DFT results

We ran r2SCAN on SnS in Fm-3m (on the lattice of GeS) and found that its bulk modulus is 131 GPa. As measured, SnS (Pnma) has a bulk modulus of 36.6 GPa (synchrotron powder XRD under pressure).
When Ag3Au3Sn2 in Pm is calculated with MACE-MPA-0 (machine-learned potential), the volume is 19.6 Å³/atom.
We ran PBEsol on Hf5Zr2C7 in C2/m, no. 12 (-3% biaxial strain in (100), no Poisson relaxation) and found that its mean distance to the nearest neighbour is 2.246 Å, its shortest distance from Zr to its first shell of neighbours is 2.260 Å and its longest distance from Zr to its first shell of neighbours is 2.288 Å.
We ran SCAN on LaY in P-6m2 (at 4 GPa) and found that its density of states within about 0.2 eV of the Fermi level is 1.332 states/eV per atom.
When rock-salt TiC in Fm-3m, no. 225 (ε_biax = +1.5% in the (001) plane) is calculated with GFN1-xTB (tight binding), the energy relative to the unstrained cell is 6.656 meV/atom and the mean in-plane stress, positive in tension is 6.930 GPa.
We ran PBE on Cu2SSe in P3m1, no. 156 ([0001] axis strained uniaxially by +0.75%) and found that its volume is 18.8 Å³/atom.
We ran PBEsol on InCrV2O8 in C2/m and found that its mean electron effective mass is 1.19 m_e.
When Ta2TiC3 in Immm is calculated with PET-OMAD-S (machine-learned potential), the volume is 10.6 Å³/atom.
When ScAlN2 in P4/mmm, no. 123 (ε_biax = -1.6% in the (110) plane) is calculated with PBE (remark: without LO-TO splitting), the highest zone-center phonon frequency is 651 cm-1.
When NbSi5C3Ge3 in P3m1 is calculated with PBEsol, the density of states within about 0.4 eV of the Fermi level is 0.297 states/eV per atom.
When L12 Ag3Au in Pm-3m, no. 221 is calculated with SevenNet-l3i5 (machine-learned potential), the formation energy is -0.04 eV/atom.
We ran LDA on Co3C in Pnma, no. 62 and found that its density of states within about 0.4 eV of the Fermi level is 1.183 states/eV per atom, its spin polarisation near the Fermi level is -40.75 % and its largest spin moment on one atom is 0.916 μB.